Simulation summary

Calculations on CsSe3YZn (Cmcm, orthorhombic) with LDA yield a calculated band gap of 1.91 eV. Experimentally, it has a band gap of 2.41 eV (orthorhombic, single crystal, (010) face).

With HSEsol, we obtain for Fe2GaMn (Fm-3m, cubic) a volume of 13.3 Å³ per atom.

With PBE, we obtain for cubic perovskite thallium manganese trichloride a spin moment of Mn of 4.26 μB. Measurements on TlMnCl3 (phase not stated) find an ordered moment of 4.7 μB (for Mn, 77 K).

With PBE+D3, we obtain for orthorhombic perovskite calcium zirconium trioxide an isotropic shear modulus of 89.1 GPa, an isotropic Young's modulus of 224 GPa, an isotropic Poisson's ratio of 0.260, an elastic constant C11 of 298 GPa, an elastic constant C12 of 87.1 GPa and an elastic constant C13 of 114 GPa. Measurements on CaZrO3 (Pnma) find a Young's modulus of 180 GPa (ceramic).

With PBE+D3, we obtain for hexagonal close-packed titanium a lattice constant a of 2.887 Å and a lattice constant c of 4.572 Å. In experiments on Ti (P63/mmc), a = 2.951 Å (alpha, hcp, powder, XRD).

With vdW-DF3-opt2, we obtain for Ga4Mn (Im-3m, cubic) a volume of 17.3 Å³ per atom.

Calculations on NaCl-type rubidium bromide with PBE+D3 (remark: of the electrons alone, at long wavelengths) yield a refractive index of 1.59 and a birefringence of 0.000. In the lab, it shows a refractive index of 1.553 (powder, at 589 nm, grain immersion in white light).

Calculations on D022 VPt3 (I4/mmm) with r2SCAN yield a formation energy of -0.52 eV per atom. When it is measured, the formation enthalpy is -0.284 eV/atom (direct synthesis calorimetry at 1473 K).

Calculations on zinc blende boron monophosphide (F-43m, cubic) with revTPSS yield an elastic constant C33 of 341 GPa, an elastic constant C44 of 188 GPa and an elastic constant C66 of 188 GPa. In experiments on it, the C44 is 160 GPa (zincblende, 298 K, Brillouin scattering).

Calculations on chalcopyrite CuInS2 (I-42d) with vdW-DF-cx yield a longitudinal speed of sound of 4.69 km/s, a transverse speed of sound of 2.25 km/s and a Debye temperature of 270 K. When it is measured, the Debye temperature is 264 K (bulk).

Calculations on orthophosphoric acid (P21/c, monoclinic) with r2SCAN yield a formation energy of -1.61 eV per atom. As measured, it has a formation enthalpy of -1279 kJ/mol (single crystal, 298.15 K, relative to white phosphorus).

Calculations on GdIn3 (Pm-3m, cubic) with vdW-DF-cx (remark: in its own antiferromagnetic order) yield a net magnetic moment of 0.00 μB per atom.

With rev-vdW-DF2, we obtain for perovskite NaO3Os a volume of 10.9 Å³ per atom.

Calculations on cobalt diphosphide (P21/c, monoclinic) with LDA yield a formation energy of -0.73 eV per atom.

With HSE06, we obtain for rock salt uranium(II) oxide a volume of 14.6 Å³ per atom. When it is measured, the volume is 14.89 Å³/atom (diffraction).

With r2SCAN, we obtain for lanthanum copper oxysulfide (P4/nmm, tetragonal) a lattice constant a of 3.980 Å and a lattice constant c of 8.536 Å. Experimentally, it has a = 3.996, c = 8.517 Å (diffraction).

Calculations on BaHgSe2 (Pmc21, orthorhombic) with vdW-DF-cx yield a volume of 30.5 Å³ per atom. As measured, it has a volume of 30.76 Å³/atom (153 K, diffraction).

Calculations on α-calcium metal with vdW-DF3-opt2 yield a net magnetic moment of 0.00 μB per atom.

With HSE06, we obtain for diberyllium carbide (Fm-3m, cubic) a calculated band gap of 1.90 eV.

Calculations on rock salt lead monoselenide (Fm-3m, cubic) with PBE yield a bulk modulus of 47 GPa. Experimentally, it has a bulk modulus of 47.9 GPa (rock salt, 298 K, high-pressure neutron powder diffraction).

Calculations on α-manganomanganic oxide with SCAN yield a formation energy of -2.08 eV per atom. When it is measured, the formation enthalpy is -1387 kJ/mol (298 K).

Calculations on B1 zirconium(III) nitride with revTPSS yield a bulk modulus of 262 GPa. Experiment gives it a bulk modulus of 248 GPa.

With PBE+D3, we obtain for D023 zirconium trialuminide a lattice constant a of 3.968 Å and a lattice constant c of 17.093 Å. When it is measured, a = 4.014, c = 17.32 Å (tetragonal).

Calculations on Li2Mo2O11Se2 (Pmn21, orthorhombic) with vdW-DF-cx yield a calculated least direct gap of 2.43 eV.